We ran PBEsol on CdZn4S4Te (space group Cm, monoclinic) and found that its unit-cell parameter a is 6.833 Å, its b-axis length is 3.956 Å, its c-axis length is 16.41 Å, its theoretical density is 4.762 g cm⁻³, its average distance from each atom to its closest neighbor is 2.366 Å and its mean interatomic distance between tellurium and its 4 nearest neighbouring atoms is 2.558 Å.

When HfZr2TiO8 (space group I-4, tetragonal) is calculated with PBE, the unit-cell parameter a is 5.064 Å and the c-axis length is 10.54 Å.

We ran PET-OMat-S (machine-learned potential) on the point defect As_Zn^0 in β-BaZn2As2 (space group I4/mmm, tetragonal) (pure-element reservoirs, 25-atom supercell) and found that its E_form is 1.88 eV.

We ran PBEsol on the (1 1 0) surface of TiNbGe4 (space group F222, orthorhombic) (6.6 Å thick layer) and found that its electron work function is 4.50 eV.

We ran MACE-MPA-0+D3(BJ) (machine-learned potential) on CdHfCl6 (space group R3, rhombohedral) and found that its ΔEf is -1.78 eV atom⁻¹.

When the (111) surface of vacancy-ordered double perovskite Rb2SnBr6 (space group Fm-3m) (12.7 Å film) is calculated with PBE, the E_vac − E_CBM is 4.86 eV.

When the (10-10) surface of hexagonal-diamond germanium (space group P6_3/mmc, hexagonal) (H-capped slab of thickness 3.5 Å) is calculated with PBEsol, the E_surf with the bulk solid and H2 molecules as reference states is 0.294 J/m^2.

We ran HSE06 on the (0001) surface of C40 CrSi2 (space group P6222) (4.2 Å film) (remark: doubtful) and found that its electron work function is 4.67 eV. In experiments on CrSi2 (C40, P6222), the work function is 3.9 eV.

When the point defect Nb_Si in ZnAl2SiO6 (space group P-3m1, trigonal) (1 out of 4) is calculated with LDA (remark: doubtful: the moment doesn't fit the electron count, so bands are partly filled on this k-mesh), the computed largest Eg near the Fermi energy is 0.674 eV and the computed energy separation between the highest filled and lowest empty states is 0.000 eV.

We ran PBEsol on a (111) film of TiPt3 (about 9 Å thick, with In for the outermost Pt) and found that its electron work function is 4.03 eV.

When the (0 1 0) surface of WMoGeSi3 (space group Amm2, orthorhombic) (9.1 Å thick layer) is calculated with PBEsol, the electron work function is 4.38 eV.

When the point defect O_i^0 in ordered Na0.5Li1.5S (space group Fd-3m, cubic) (pure-element reservoirs, 24-atom supercell) is calculated with SevenNet-0 (machine-learned potential), the E_form is 0.07 eV.

We ran MACE-MPA-0+D3(BJ) (machine-learned potential) on a neutral C vacancy (site 4 of 5) in SnSi4C5 (space group P3m1) (30-atom cell, from the pure elements) and found that its E_form is 3.28 eV.

When zinc-blende titanium carbide (space group F-43m, cubic) is calculated with LDA, the computed Eg^dir is 0.326 eV.

We ran PBEsol on Ge substituting for Al (next to 6 Al and 6 Ti) in TiNbAlC (space group P-6m2) (under +0.5% of biaxial strain in the (0001) plane, 1 in 8) and found that its unit-cell parameter a is 3.065 Å, its c-axis length is 13.67 Å, its average bond length at the dopant site (12 nearest neighbors) is 2.940 Å and its relative change in mean atomic volume is -0.640 %.

When the point defect V_O^0 (3-fold site) in Na2NbSbO6 (space group R3, rhombohedral) (pure-element reservoirs, 40-atom supercell) is calculated with PBE, the E_form is 3.64 eV.

When the (010) surface of Ge2SiN4 (space group P21/m) (6.1 Å film) is calculated with PBEsol, the valence band maximum below the vacuum level is 6.08 eV.

We ran LDA on the (0 0 1) surface of ordered Al0.5Ga0.5P (space group Pmmn, orthorhombic) (21.6 Å thick layer) and found that its density of states N(E) averaged over approximately EF ± 0.2 eV is 0.396 states/eV per atom.

We ran PBE on YZrCo6B4 (space group P6/mmm, hexagonal) and found that its theoretical density is 7.529 g cm⁻³, its average distance from each atom to its closest neighbor is 2.196 Å, its unit-cell parameter a is 4.920 Å, its c-axis length is 6.070 Å, its mean interatomic distance between yttrium and its 20 nearest neighbouring atoms is 2.899 Å and its mean interatomic distance between zirconium and its 20 nearest neighbouring atoms is 2.881 Å.

We ran PBE on SrPbTi2O6 (space group Fm-3m, cubic) and found that its Debye temperature (elastic) is 556.3 K.

We ran PBEsol on Li6AsPO8 (space group Pm, monoclinic) and found that its mean interatomic distance between phosphorus and its 4 nearest neighbouring atoms is 1.556 Å.

When Mn2PdNi (space group P4/mmm, tetragonal) is calculated with PBEsol, the density of states N(E) averaged over approximately EF ± 0.2 eV is 0.598 states/eV per atom, the average Fermi velocity is 4.329 10⁵ m/s, the spin polarization near the Fermi level is -45.50 % and the highest spin moment of any atom is 3.558 μB.

When a 2D sheet of ordered W0.5Mo0.5Te2 is calculated with PBEsol, the valence band maximum below the vacuum level is 4.85 eV.

When the (0001) surface of In3Sr (space group P6_3/mmc, hexagonal) (7.5 Å thick layer) is calculated with PBEsol (remark: doubtful), the density of states N(E) averaged over approximately EF ± 0.2 eV is 0.527 states/eV per atom.

When the point defect As_Si (next to 3 Pb and 1 Si) in PbSi3 (space group R3m, rhombohedral) (with 4.76% arsenic) is calculated with PBEsol, the unit-cell parameter a is 4.082 Å, the c-axis length is 20.27 Å, the average bond length at the dopant site (4 nearest neighbors) is 2.613 Å and the relative change in mean atomic volume is 0.569 %.

When the (11-20) surface of ordered Sc0.75Al0.25N (space group R-3m, rhombohedral) (4.7 Å thick layer) is calculated with LDA, the E_vac − E_CBM is 3.41 eV.

We ran rev-vdW-DF2 on black arsenic and found that its volume per atom is 23.0 A^3/atom. Experimentally, it has a volume of 22.43 Å³/atom (diffraction).

When a 2D sheet of ZnSn3O4 (space group I4mm, tetragonal) (2-layer slab) is calculated with r2SCAN+D3(BJ) (remark: doubtful), the E_vac − E_CBM is 3.67 eV.

When the point defect Cl_Se (site 2 of 4) in ordered W0.5Mo0.5Se2 (space group P-3m1, trigonal) (1 out of 24) is calculated with PBE+D3(BJ), the unit-cell parameter a is 3.274 Å, the c-axis length is 25.46 Å, the average bond length at the dopant site (3 nearest neighbors) is 2.489 Å and the relative change in mean atomic volume is -0.516 %.

When the point defect V_Ir^0 in CdI2-type iridium ditelluride (calculated in a cell of 27 atoms) is calculated with PBE+D3(BJ), the average displacement of first-nearest-neighbor atoms away from the defect site is 0.062 Å and the greatest distance moved by any host atom is 0.065 Å.

When the point defect Cd_Ca in 6R-calcium disilicide (space group R-3m, rhombohedral) (1 out of 8) is calculated with MACE-MPA-0 (machine-learned potential), the ΔE_sub is 2.02 eV.

We ran r2SCAN+SOC on the (11-20) surface of AuPdSn2 (space group P-3m1, trigonal) (8.5 Å thick layer) and found that its density of states N(E) averaged over approximately EF ± 0.2 eV is 0.611 states/eV per atom.